Compound & Symmetry & System & Functional & Remark & Result & measured \\
\hline
cubic AgCu$_4$Sr & F-43m & - & r2SCAN & - & computed E$_g$ 0.00 eV & - \\
monoclinic Ca$_2$NbO$_3$ & C2/m & - & PBEsol & - & mass density 5.066 g/cm^3; ⟨d$_{NN}$⟩ 2.286 angstrom; a-axis length 5.508 angstrom; b lattice parameter 3.187 angstrom; unit-cell edge length c 8.256 angstrom; conventional unit cell angle β 90.02 degrees & - \\
monoclinic AsP$_2$Sc$_6$Se$_3$ & C2/m & - & PET-MAD-S 1.6 (machine-learned potential) & - & arithmetic mean of the Voigt and Reuss shear moduli 54.77 GPa; aggregate Young's modulus Y (VRH) 135.7 GPa; maximum phonon frequency at Γ (simulation cell) 287.0 1/cm; formation energy referenced to the P4/mmm phases of Sc$_2$AsSe and Sc$_2$PSe -1.271 meV per atom; VRH Poisson's ratio 0.239; speed of sound (longitudinal, polycrystalline) 5.960 km/s & - \\
tetragonal GeHg$_2$P$_4$Sn & I-4 & in the Hg$_2$SnGeAs$_4$ lattice & r2SCAN & without LO-TO splitting & highest Γ-point phonon frequency 304 1/cm & - \\
tetragonal Cu$_2$FePd & P4mm & under uniaxial strain of +2% in the [100] direction, other dimensions fixed & MACE-MPA-0 (machine-learned potential) & - & lowest zone-centre optic mode frequency (negative when imaginary) 103.1 1/cm & - \\
Al3AsSb2 & P3m1 & - & PBEsol & - & elastic constant C$_{13}$ 31.88 GPa; elastic constant C$_{33}$ 114.0 GPa; elastic constant C$_{44}$ 27.58 GPa; VRH Poisson's ratio 0.272; empirical-model Hv 4.720 GPa; speed of sound (longitudinal, polycrystalline) 4.953 km/s & - \\
triclinic BiBr$_3$Cl$_3$HgK & P1 & - & PBEsol & doubtful: it relaxed to a cell whose proportions differ from the given one's by over 8% & formation energy -1.08 eV/atom & - \\
rhombohedral Cl$_6$In$_2$LaRb & R3 & - & HSE06 & - & computed E$_g$ 4.43 eV & - \\
hexagonal C$_2$Ti$_3$V & P6$_3$/mmc & - & PBEsol & - & elastic constant C$_{33}$ 256.5 GPa; elastic constant C$_{44}$ 39.21 GPa; VRH Poisson's ratio 0.341; speed of sound (longitudinal, polycrystalline) 7.056 km/s; aggregate shear-wave velocity V$_S$ 3.465 km/s; Debye temperature from elastic wave velocities 506.3 K & - \\
orthorhombic ordered Zn$_{0.5}$Cd$_{0.5}$At$_2$ & P222$_1$ & shear strain of +3.6% between the [010] and [001] directions & HSEsol & - & computed direct gap E$_g$,dir 2.555 eV & - \\
orthorhombic AlAsGaSb & Pmm2 & under biaxial strain of -0.5% in the (001) plane & PET-OMAD-S (machine-learned potential) & - & strain energy per atom 0.344 meV per atom; average in-plane stress (σ$_{xx}$ + σ$_{yy}$)/2 (tensile > 0) -0.424 GPa & - \\
MgB2SeS3 & Cm & +2.25% biaxial strain in the (100) plane, other dimensions held & PET-OMat-S+D3(BJ) (machine-learned potential) & without LO-TO splitting & highest Γ-point phonon frequency 746 1/cm & - \\
orthorhombic ClLiO$_2$ & Cmcm & under an applied pressure of 3 GPa & HSE06+D3 & - & lowest zone-centre optic mode frequency (negative when imaginary) 44.35 1/cm & - \\
trigonal BeS & P-3m1 & under biaxial strain of -1% in the (0001) plane & rVV10 & - & strain energy per atom 2.409 meV per atom; average in-plane stress (σ$_{xx}$ + σ$_{yy}$)/2 (tensile > 0) -2.182 GPa & - \\
BaAl2GaSi & I4mm & - & MS2 & - & DOS near E$_F$ (about ±0.4 eV) 0.400 states/eV per atom & - \\
trigonal Au$_2$MoPd$_2$ & P-3m1 & - & EAM (force field) & - & arithmetic mean of the Voigt and Reuss shear moduli 31.52 GPa; aggregate Young's modulus Y (VRH) 88.46 GPa; elastic constant C$_{11}$ 197.5 GPa; elastic constant C$_{12}$ 134.6 GPa; elastic constant C$_{13}$ 118.0 GPa; elastic constant C$_{33}$ 237.9 GPa & - \\
trigonal Co$_3$Ni$_2$Pt & P3m1 & - & r2SCAN & - & net magnetization 1.23 μB/atom & - \\
PtTe2 & P-3m1 & -0.5% uniaxial strain along [11-20] & PBEsol & - & atomic volume 24.2 Å^3/atom & unstrained PtTe2 (P-3m1): volume = 24.43 Å³/atom (diffraction) \\
tetragonal CaCl$_4$Pb & P4/mmm & - & HSE06+BSE & - & refractive index at λ = 589 nm from the Bethe–Salpeter equation 2.202 & - \\
tetragonal CdFe$_2$Y$_3$ & P4/mmm & - & PET-OMat-S (machine-learned potential) & - & atomic volume 21.5 Å^3/atom & - \\
half-Heusler AsLiZn & F-43m & - & HSE06 & - & computed direct gap E$_g$,dir 1.615 eV & band gap = 1.5 eV (direct) \\
tetragonal AlHO$_3$Sr$_2$ & I4mm & under biaxial strain of +3% in the (110) plane & HSE06+BSE & - & E$_b$ (lowest direct exciton) 0.649 eV; energy of the first bright exciton 4.989 eV; refractive index at λ = 589 nm from the Bethe–Salpeter equation 2.019 & - \\
orthorhombic B$_2$S$_3$ & Cmc2$_1$ & - & PBEsol & - & computed direct gap E$_g$,dir 1.822 eV & - \\
Mg2LaAg & F-43m & - & PBEsol & - & elastic constant C$_{44}$ 26.53 GPa; orientationally averaged ρλ figure of merit 41.27 10⁻¹⁶ Ω m²; VRH Poisson's ratio 0.318; speed of sound (longitudinal, polycrystalline) 3.901 km/s; aggregate shear-wave velocity V$_S$ 2.017 km/s; Debye temperature from elastic wave velocities 234.2 K & - \\